{"formula": "trigonal AsBrHg2", "sg": "P3m1", "case": "in the unit cell of Cd2AsBr", "xc": "RPBE+D3", "density of states within about 0.2 eV of the Fermi level [states/eV per atom]": 0.141}
{"formula": "orthorhombic AlCuTi2", "sg": "Cmmm", "xc": "optB88-vdW", "density of states within about 0.2 eV of the Fermi level [states/eV per atom]": 1.075, "mean Fermi velocity [10⁵ m/s]": 2.966}
{"formula": "cubic NZr", "xc": "LDA", "density of states within about 0.2 eV of the Fermi level [states/eV per atom]": 0.317, "mean Fermi velocity [10⁵ m/s]": 10.59}
{"formula": "NbSe4W", "case": "two-dimensional structure, in-plane strain: +1.5%, biaxial", "xc": "PBEsol", "density of states within about 0.2 eV of the Fermi level [states/eV per atom]": 0.542, "energy relative to the unstrained cell [meV/atom]": 5.045, "mean in-plane stress, positive in tension [N/m]": 1.832}
{"formula": "tetragonal ordered Hf0.5Zr0.5Se2", "sg": "P4/mmm", "xc": "PBE", "remark": "doubtful", "density of states within about 0.2 eV of the Fermi level [states/eV per atom]": 0.321}
{"formula": "MnSnN2", "sg": "P3m1", "case": "+1.5% biaxial strain in the (0001) plane, other dimensions held", "xc": "rev-vdW-DF2", "density of states within about 0.2 eV of the Fermi level [states/eV per atom]": 0.434, "spin polarisation near the Fermi level [%]": -2.56, "largest spin moment on one atom [μB]": 2.374, "energy relative to the unstrained cell [meV/atom]": 4.900, "mean in-plane stress, positive in tension [GPa]": 3.627}
{"formula": "tetragonal AgC2ZnZr", "sg": "I-4m2", "xc": "r2SCAN", "density of states within about 0.2 eV of the Fermi level [states/eV per atom]": 0.406}
{"formula": "Ca2HfMnBi4", "sg": "P-4m2", "xc": "PBE", "density of states within about 0.2 eV of the Fermi level [states/eV per atom]": 0.495, "spin polarisation near the Fermi level [%]": -57.96, "largest spin moment on one atom [μB]": 3.488}
{"formula": "S-phase Al2CuMg", "xc": "PBE", "density of states within about 0.2 eV of the Fermi level [states/eV per atom]": 0.275}
{"formula": "NiCu7", "sg": "Cmmm", "xc": "PBE", "density of states within about 0.2 eV of the Fermi level [states/eV per atom]": 0.381}
{"formula": "1T-Se2Ti", "xc": "rev-vdW-DF2", "density of states within about 0.2 eV of the Fermi level [states/eV per atom]": 0.313, "mean Fermi velocity [10⁵ m/s]": 3.843}
{"formula": "monoclinic GeNi2Pt2Si3", "sg": "Pm", "xc": "LDA", "density of states within about 0.2 eV of the Fermi level [states/eV per atom]": 0.275}
{"formula": "cubic Ag3Mo", "sg": "Fm-3m", "xc": "r2SCAN", "remark": "not the ground state; doubtful: the cell isn't fully relaxed", "density of states within about 0.2 eV of the Fermi level [states/eV per atom]": 1.084, "mean Fermi velocity [10⁵ m/s]": 2.297, "spin polarisation near the Fermi level [%]": -18.87, "largest spin moment on one atom [μB]": 0.092}
{"formula": "MnP-type NiSi", "sg": "Pnma", "case": "under +2.25% shear between [100] and [010]", "xc": "PBEsol", "density of states within about 0.2 eV of the Fermi level [states/eV per atom]": 0.286}
{"formula": "monoclinic S2Se2SnW", "sg": "P2/m", "xc": "rev-vdW-DF2", "density of states within about 0.2 eV of the Fermi level [states/eV per atom]": 0.399}
{"formula": "tetragonal NTaZr", "sg": "P4/nmm", "case": "in the unit cell of TaMoN", "xc": "PBE", "density of states within about 0.2 eV of the Fermi level [states/eV per atom]": 0.629}
{"formula": "face-centered cubic Au", "xc": "LDA (VWN)", "density of states within about 0.2 eV of the Fermi level [states/eV per atom]": 0.289, "mean Fermi velocity [10⁵ m/s]": 13.25}
{"formula": "orthorhombic Mo2P4TaW", "sg": "Pmm2", "xc": "r2SCAN", "density of states within about 0.2 eV of the Fermi level [states/eV per atom]": 0.356}
{"formula": "rhombohedral Te3V2", "sg": "R-3", "xc": "optB86b-vdW", "density of states within about 0.2 eV of the Fermi level [states/eV per atom]": 1.042, "spin polarisation near the Fermi level [%]": 85.36, "largest spin moment on one atom [μB]": 2.029}
{"formula": "monoclinic ordered Hf0.5Zr0.5N", "sg": "C2/m", "case": "under +1.2% shear between [100] and [010]", "xc": "PBEsol", "density of states within about 0.2 eV of the Fermi level [states/eV per atom]": 0.249, "energy relative to the unstrained cell [meV/atom]": 0.752, "shear stress [GPa]": 1.738}
{"formula": "tetragonal Fe2IrPd", "sg": "P4/mmm", "xc": "PBE", "remark": "not the ground state", "density of states within about 0.2 eV of the Fermi level [states/eV per atom]": 1.121, "mean Fermi velocity [10⁵ m/s]": 3.045, "spin polarisation near the Fermi level [%]": 2.60, "largest spin moment on one atom [μB]": 2.731}
{"formula": "orthorhombic O6Pb2RuZr", "sg": "Pmm2", "xc": "PBE", "density of states within about 0.2 eV of the Fermi level [states/eV per atom]": 0.274, "spin polarisation near the Fermi level [%]": -79.66, "largest spin moment on one atom [μB]": 1.373}
{"formula": "beta-BMo", "experimental value": "melting point = 2873 K (polycrystal, Pirani technique under helium)", "xc": "r2SCAN", "density of states within about 0.2 eV of the Fermi level [states/eV per atom]": 0.425, "mean Fermi velocity [10⁵ m/s]": 6.097, "melting point [K]": 2672}
{"formula": "orthorhombic V3Zn", "sg": "Pmm2", "xc": "PBEsol", "density of states within about 0.2 eV of the Fermi level [states/eV per atom]": 1.199}
{"formula": "rhombohedral C3Ge2Si3Sn2", "sg": "R3m", "case": "+1% biaxial strain parallel to (0001)", "xc": "PBEsol", "remark": "doubtful: the k-mesh, or the interpolation on it, may be too coarse", "density of states within about 0.2 eV of the Fermi level [states/eV per atom]": 0.080}
{"formula": "WVSe2Te2", "sg": "P-6m2", "xc": "PBE", "density of states within about 0.2 eV of the Fermi level [states/eV per atom]": 0.355, "spin polarisation near the Fermi level [%]": -13.74, "largest spin moment on one atom [μB]": 0.677}
{"formula": "hcp Cu", "xc": "r2SCAN", "density of states within about 0.2 eV of the Fermi level [states/eV per atom]": 0.310, "mean Fermi velocity [10⁵ m/s]": 10.40}
{"formula": "tetragonal Al4CoNiRh2", "sg": "P4/mmm", "xc": "PBEsol", "density of states within about 0.2 eV of the Fermi level [states/eV per atom]": 0.514, "spin polarisation near the Fermi level [%]": 12.04, "largest spin moment on one atom [μB]": 0.203}
{"formula": "cubic DyNiSb", "sg": "F-43m", "xc": "RPBE", "density of states within about 0.2 eV of the Fermi level [states/eV per atom]": 4.562, "mean Fermi velocity [10⁵ m/s]": 0.279, "spin polarisation near the Fermi level [%]": -96.06, "largest spin moment on one atom [μB]": 5.047}
{"formula": "orthorhombic ordered HgSe0.5Te0.5", "sg": "Amm2", "case": "in the unit cell of Cd2SeTe", "xc": "PBEsol", "density of states within about 0.2 eV of the Fermi level [states/eV per atom]": 0.368, "mean Fermi velocity [10⁵ m/s]": 6.015}
{"formula": "orthorhombic SiTi", "sg": "Cmmm", "case": "-1% uniaxial deformation along [100]", "xc": "LDA", "density of states within about 0.2 eV of the Fermi level [states/eV per atom]": 0.530, "energy relative to the unstrained cell [meV/atom]": 0.731, "uniaxial stress, positive in tension [GPa]": -1.367}
{"formula": "trigonal ordered W0.5Mo0.5N", "sg": "P-3m1", "case": "-1.5% uniaxial deformation along [0001]", "xc": "rSCAN", "density of states within about 0.2 eV of the Fermi level [states/eV per atom]": 0.422, "mean Fermi velocity [10⁵ m/s]": 7.573}